{"formula": "Sn₂GeSi", "sg": "P2₁/m", "xc": "PBEsol", "remark": "without LO-TO splitting", "highest-frequency Γ mode without LO–TO splitting [1/cm]": 365}
{"formula": "HfTi2VO8", "sg": "Cmm2", "xc": "PET-OMat-S (machine-learned potential)", "remark": "without LO-TO splitting", "highest-frequency Γ mode without LO–TO splitting [1/cm]": 770}
{"formula": "HfNiSi", "sg": "F-43m", "case": "+0.75% uniaxial strain along [001]", "xc": "RPBE", "remark": "without LO-TO splitting", "highest-frequency Γ mode without LO–TO splitting [1/cm]": 299}
{"formula": "Al₂AsP", "sg": "R3m", "xc": "PBEsol", "remark": "without LO-TO splitting", "highest-frequency Γ mode without LO–TO splitting [1/cm]": 418}
{"formula": "YLuAl₂O₆", "sg": "I4̄2m", "xc": "MACE-MPA-0 (machine-learned potential)", "remark": "without LO-TO splitting", "highest-frequency Γ mode without LO–TO splitting [1/cm]": 788}
{"formula": "Cd₂SnSe₂Te", "sg": "Imm2", "xc": "PET-MAD-S 1.6 (machine-learned potential)", "remark": "without LO-TO splitting", "highest-frequency Γ mode without LO–TO splitting [1/cm]": 136}
{"formula": "Na4CdTl3", "sg": "P-4m2", "xc": "PBEsol", "remark": "without LO-TO splitting", "highest-frequency Γ mode without LO–TO splitting [1/cm]": 186}
{"formula": "germanium selenide (GeSe)", "case": "two-dimensional structure, under an in-plane biaxial strain of +0.75%", "xc": "PET-OMat-S (machine-learned potential)", "remark": "without LO-TO splitting", "highest-frequency Γ mode without LO–TO splitting [1/cm]": 233}
{"formula": "Ti₂NbVN₄", "sg": "C2/m", "xc": "GFN1-xTB (tight binding)", "remark": "without LO-TO splitting", "highest-frequency Γ mode without LO–TO splitting [1/cm]": 556}
{"formula": "LiAlPtSn", "sg": "F-43m", "xc": "PET-MAD-S 1.6 (machine-learned potential)", "remark": "without LO-TO splitting", "highest-frequency Γ mode without LO–TO splitting [1/cm]": 348}
{"formula": "Cu₂AlGaO₄", "sg": "P3̄m1", "xc": "PBE", "remark": "without LO-TO splitting", "highest-frequency Γ mode without LO–TO splitting [1/cm]": 746}
{"formula": "TiAlN2", "sg": "P4/mmm", "xc": "PET-OMat-S (machine-learned potential)", "remark": "without LO-TO splitting", "highest-frequency Γ mode without LO–TO splitting [1/cm]": 583}
{"formula": "B₄N₃P", "sg": "Imm2", "xc": "PET-OMat-S+D3(BJ) (machine-learned potential)", "remark": "without LO-TO splitting", "highest-frequency Γ mode without LO–TO splitting [1/cm]": 1490}
{"formula": "tin diselenide (SnSe₂)", "sg": "P3̄m1", "case": "using the PtSe₂ cell parameters", "xc": "LDA", "remark": "without LO-TO splitting", "highest-frequency Γ mode without LO–TO splitting [1/cm]": 254}
{"formula": "beta-GaS", "sg": "P63/mmc", "xc": "PBE+D3(BJ)", "remark": "without LO-TO splitting", "highest-frequency Γ mode without LO–TO splitting [1/cm]": 358, "expt.": "highest zone-centre phonon 359 cm⁻¹ (layered hexagonal, Raman spectroscopy)"}
{"formula": "WO3", "sg": "P4/nmm", "xc": "PBEsol", "remark": "without LO-TO splitting", "highest-frequency Γ mode without LO–TO splitting [1/cm]": 1044}
{"formula": "W₃Mn₃Pt₂", "sg": "P6̄m2", "xc": "MACE-MPA-0 (machine-learned potential)", "remark": "without LO-TO splitting", "highest-frequency Γ mode without LO–TO splitting [1/cm]": 189}
{"formula": "VCoSi", "sg": "F4̄3m", "xc": "SevenNet-l3i5 (machine-learned potential)", "remark": "without LO-TO splitting", "highest-frequency Γ mode without LO–TO splitting [1/cm]": 358}
{"formula": "CV₂", "sg": "P3̄m1", "case": "+1.5% (0001) biaxial strain", "xc": "PBEsol", "remark": "without LO-TO splitting", "highest-frequency Γ mode without LO–TO splitting [1/cm]": 684}
{"formula": "Ga₃AsSb₂", "sg": "I4̄m2", "case": "using the In₃AsSb₂ cell parameters", "xc": "PBE", "remark": "without LO-TO splitting", "highest-frequency Γ mode without LO–TO splitting [1/cm]": 184}
{"formula": "L12 PdCu₃", "case": "+1% (111) biaxial strain", "xc": "r2SCAN", "remark": "without LO-TO splitting", "highest-frequency Γ mode without LO–TO splitting [1/cm]": 241}
{"formula": "GeSi2", "sg": "I-4m2", "case": "-2% uniaxial strain along [001]", "xc": "PET-OMAD-S (machine-learned potential)", "remark": "without LO-TO splitting", "highest-frequency Γ mode without LO–TO splitting [1/cm]": 480}
{"formula": "In₂Ga₃AuAs₆", "sg": "P3m1", "xc": "PET-OMAD-S (machine-learned potential)", "remark": "without LO-TO splitting", "highest-frequency Γ mode without LO–TO splitting [1/cm]": 254}
{"formula": "sodium molybdate (Na₂MoO₄)", "sg": "Cmcm", "xc": "PET-OMat-S (machine-learned potential)", "remark": "without LO-TO splitting", "highest-frequency Γ mode without LO–TO splitting [1/cm]": 836, "expt.": "Na2MoO4 (cubic spinel, Fd-3m): highest zone-centre phonon 888 cm⁻¹ (powder, 300 K, Raman spectroscopy)"}
{"formula": "stannite Cu₂CdSiTe₄", "case": "at 4 GPa", "xc": "PBEsol", "remark": "without LO-TO splitting", "highest-frequency Γ mode without LO–TO splitting [1/cm]": 381}
{"formula": "SnSc₂Te₄", "case": "two-dimensional structure", "xc": "PBEsol", "remark": "without LO-TO splitting", "highest-frequency Γ mode without LO–TO splitting [1/cm]": 238}
{"formula": "Ba3CdP2O", "sg": "P4/mmm", "xc": "SevenNet-l3i5 (machine-learned potential)", "remark": "without LO-TO splitting", "highest-frequency Γ mode without LO–TO splitting [1/cm]": 289}
{"formula": "Ta₃SbS₁₀", "sg": "Pm", "xc": "MACE-MPA-0+D3(BJ) (machine-learned potential)", "remark": "doubtful: it relaxed to a cell whose proportions differ from the given one's by over 8%; without LO-TO splitting", "highest-frequency Γ mode without LO–TO splitting [1/cm]": 402}
{"formula": "CdZnTe₂", "sg": "R3m", "xc": "LDA", "remark": "without LO-TO splitting", "highest-frequency Γ mode without LO–TO splitting [1/cm]": 184}
{"formula": "WGeO₄", "sg": "I4̄m2", "xc": "PET-OMAD-S (machine-learned potential)", "remark": "without LO-TO splitting", "highest-frequency Γ mode without LO–TO splitting [1/cm]": 598}
{"formula": "Li3SbO4", "sg": "Pmn21", "xc": "RPBE", "remark": "without LO-TO splitting", "highest-frequency Γ mode without LO–TO splitting [1/cm]": 660}
{"formula": "half-Heusler NiFeSb", "xc": "r2SCAN", "remark": "not the ground state; without LO-TO splitting", "highest-frequency Γ mode without LO–TO splitting [1/cm]": 236}